Compound	Symmetry	System	measured	Theory	Remark	Result
magnesium fluorotitanate	#12	-	-	DFT (PBEsol)	-	atomic volume 14.3 Å3/atom
NaLiSn2Br6	R3	-	-	DFT (LDA)	doubtful	one-third of the trace of the high-frequency dielectric tensor 4.192; n_∞ (orientational average) 2.047; signed birefringence (n_ε − n_ω) -0.015
Sc3Co6Cd2In intermetallic	#12	-	-	DFT (r2SCAN)	-	atomic volume 15.3 Å3/atom
GeSi2	#74	+1% axial strain along [010] at fixed cross-section	-	revTPSS	-	calculated smallest valence-to-conduction band gap at the same k-point 0.822 eV
copper scandium sulfide CuScS2	#122	-	CuScS2 (P3m1): smallest direct gap = 2.3 eV (optical absorption)	hybrid DFT (HSE06)	-	calculated smallest valence-to-conduction band gap at the same k-point 2.453 eV
cesium sodium sulfide CsNaS	#166	-	CsNaS (P4/nmm): volume = 30.43 Å³/atom (diffraction)	DFT (PBEsol)	-	atomic volume 33.4 Å3/atom
Cs2PtF4Cl2	#139	-	-	DFT (PBEsol)	-	Debye temperature derived from elastic moduli 137.2 K
HfIrCu intermetallic	#63	under biaxial strain of -0.8% in the (010) plane	-	HSE12+SOC	-	atomic volume 16.0 Å3/atom
Sn7Ge6PbSi2	Pm	-	-	SevenNet-l3i5 (machine-learned potential)	-	bulk modulus 51 GPa
lanthanum gallium oxide	#194	-	LaGaO3 (Pnma): volume = 11.74 Å³/atom (diffraction)	AM05	-	atomic volume 14.0 Å3/atom
Cu2SnS2Se	Imm2	-	-	PET-OMAD-S (machine-learned potential)	-	VRH shear modulus G 23.87 GPa; Hill Young's modulus E_H 64.28 GPa; Hill-averaged Poisson ratio 0.347; aggregate compressional wave velocity V_P 4.401 km s⁻¹; shear sound speed (polycrystalline) 2.132 km s⁻¹; Debye temperature derived from elastic moduli 260.6 K
Co3IrSb4TeSe3	#146	-	-	MS2	doubtful: it includes the strain energy of another functional's geometry	mixing energy relative to Ir4Sb4TeSe3 and Co4Sb4TeSe3 in the R3 structure -0.318 meV per atom
HfTaNbIr intermetallic	#216	-	-	mBEEF	-	atomic volume 16.7 Å3/atom
beryllium cadmium zinc selenide Be3CdZn2Se6	#156	-	-	OFR2	-	hole effective mass m_h* harmonically averaged over directions 0.493 m_0
K3Ga3S3Te2Se	#157	in the Tl3Ga3S3Te2Se lattice	-	r2SCAN+D3(BJ)	doubtful: a control may not isolate what it is meant to, or may not be quite as described	lowest optical-branch frequency at the BZ center (negative for an imaginary mode) -36.83 1/cm
Ag2CdSiS4	I-42m	-	-	DFT (LDA)	-	conduction-band effective mass 0.18 m_0
HgMg3Te4	Amm2	-2% uniaxial strain along [001]	-	DFT (r2SCAN)	-	calculated electronic band gap 1.32 eV
Ag3Ga	Pm-3m	-	-	hybrid DFT (HSE06)	-	DOS within ~0.2 eV of E_F 0.270 states/eV per atom; mean Fermi speed 13.35 10⁵ m/s
lithium indium gallium selenide Li2InGaSe4	#82	+3% axial strain along [001] at fixed cross-section	-	rev-vdW-DF2	-	calculated electronic band gap 1.67 eV
strontium calcium tin sulfide Sr3Ca3SnS8	#166	-	-	OFR2	-	hole effective mass m_h* harmonically averaged over directions 0.616 m_0
magnesium hafnium oxide Mg2HfO4	#55	-	-	DFT (r2SCAN)	without LO-TO splitting	top zone-centre optical mode 737 1/cm
Sc5Co4Ni	P4/mmm	+2.4% uniaxial strain along [100]	-	DFT (PBEsol)	-	total magnetic moment per atom 0.09 μB/atom
K2YO6I	#225	-	-	r2SCAN+rVV10	doubtful	hole effective mass m_h* harmonically averaged over directions 1.792 m_0
cadmium beryllium zinc oxide CdBeZn2O4	#121	-	-	PBE0	-	elastic constant C33 152.2 GPa; elastic constant C44 84.18 GPa; Hill-averaged Poisson ratio 0.338; aggregate compressional wave velocity V_P 6.125 km s⁻¹; shear sound speed (polycrystalline) 3.032 km s⁻¹; Debye temperature derived from elastic moduli 453.7 K
zirconium niobium nitride ZrNbN2	#123	shear strain of +3.38% between the [110] and [001] directions	-	hybrid DFT (HSE06)	without LO-TO splitting	top zone-centre optical mode 538 1/cm
Ni3In	Pm-3m	-	-	DFT (PBEsol)	-	atomic volume 12.5 Å3/atom
ordered Cs0.5K0.5Br	#166	under 3 GPa	-	PET-MAD-S 1.6 (machine-learned potential)	without LO-TO splitting	top zone-centre optical mode 155 1/cm
MoSi5C6	#156	-	-	hybrid DFT (HSE06)	without LO-TO splitting	top zone-centre optical mode 923 1/cm
C2GeSi7	R3m	-	-	SevenNet-0 (machine-learned potential)	-	VRH shear modulus G 39.04 GPa; Hill Young's modulus E_H 103.0 GPa; elastic constant C11 131.2 GPa; elastic constant C12 57.01 GPa; elastic constant C13 76.46 GPa; elastic constant C33 197.2 GPa
MgZn4Se3Te2	#160	under biaxial strain of -2% in the (0001) plane	-	DFT (LDA)	-	calculated smallest valence-to-conduction band gap at the same k-point 0.333 eV
EuCa2Zn2 intermetallic	#65	-	-	DFT (r2SCAN)	-	bulk modulus 26 GPa
SrPd2Si2	I4/mmm	-	-	DFT (LDA)	-	atomic volume 17.6 Å3/atom